Simulation summary

compound	space group	system	method	remark	result	lab value
tetragonal TaAgCo₂	P4/mmm	-	DFT (PBEsol)	-	volume per atom 13.1 Å³/atom	-
cubic Pb₂FeTaO₆	Fm-3m	spins alternating (111) planes	r2SCAN meta-GGA	-	net magnetization 0.00 μ_B/atom	-
Ruddlesden-Popper Sr₂TiO₄	I4/mmm	-	HSEsol	-	theoretical min. direct gap 3.631 eV	-
Ti2CdN2	P4mm	-	LAK	-	volume per atom 17.3 Å³/atom	-
orthorhombic TiCoCuAl	Pmm2	-	r2SCAN meta-GGA	-	ΔE_f -0.16 eV atom⁻¹	-
tetragonal ordered Hf₀.₅Zr₀.₅GeO₄	I-4	-	LAK	-	theoretical min. direct gap 4.899 eV	-
cubic TlMnF₄	P-43m	-	DFT (PBEsol)	-	net magnetization 0.00 μ_B/atom	-
monoclinic BaBiO₃	C2/m	+3.38% shear strain between [100] and [010]	DFT (PBE)	doubtful: the gap is so narrow that the bands may be crossed or inverted	theoretical energy gap 0.06 eV	-
LiBO2	P21/c	-0.75% uniaxial strain along [001]	DFT (PBEsol)	-	volume per atom 9.2 Å³/atom	unstrained LiBO2 (P21/c): volume 9.26 Å³/atom (diffraction)
tetragonal NbAs	I4₁md	+1.2% uniaxial strain along [001]	DFT (PBEsol)	-	volume per atom 17.2 Å³/atom	unstrained NbAs (I41md): volume 17.39 Å³/atom (diffraction)
tetragonal BaMnSb₂	I4/mmm	+5.4% shear strain between [110] and [001]	DFT (PBE)	not the ground state	net magnetization 1.01 μ_B/atom	-
Li5PS4Cl2	Amm2	-0.75% uniaxial strain along [010]	r2SCAN meta-GGA	-	lattice parameter along the a axis 7.175 angstrom; b lattice parameter 10.29 angstrom; unit cell dimension c 5.961 angstrom; mass density 1.999 g/cm^3; ⟨d_NN⟩ 2.219 angstrom; shortest Li–X distance (X in the first shell) 2.299 angstrom	-
rhombohedral ZrTa₄C₅	R-3m	-	DFT (PBEsol)	-	volume per atom 11.2 Å³/atom	-
rhombohedral ordered Mg₀.₅Cd₀.₅S	R-3m	-2.4% uniaxial strain along [11-20]	PBE+D4	-	hole conductivity effective mass (directional harmonic mean) 0.697 m_e; strain-induced change in total energy 3.917 meV/atom; σ (uniaxial, tension positive) -2.865 GPa	-
anatase TiO2	I41/amd	+1.5% biaxial strain in the (001) plane	DFT (PBEsol)	-	volume per atom 11.4 Å³/atom	unstrained TiO2 (I41/amd): volume 11.17 Å³/atom (diffraction)
rhombohedral WSeTe	R3m	-	GW (G0W0@PBE)	-	theoretical min. direct gap 1.769 eV	-